First-principles data

Crystal	Space group	System	Method	Result	expt.
MgCdZn3O5	Imm2	-	GGA-PBEsol	hole mass (harmonic mean over directions) 0.497 m_e	-
Hf3N4	C2/m	-2.25% biaxial strain in the (001) plane, other dimensions held	HSE12s	calculated band gap 1.78 eV	unstrained Hf3N4 (I-43d): band gap = 2.05 eV (soft X-ray absorption and emission spectroscopy)
tetragonal InAsO<sub>4</sub>	I4<sub>1</sub>/a	-	GGA-PBEsol	static dielectric constant 16.7	-
c-BN	-	shear strain of +4.5% between the [110] and [001] directions	SCAN+rVV10	energy relative to the unstrained cell 17.37 meV/atom; shear stress 21.14 GPa	-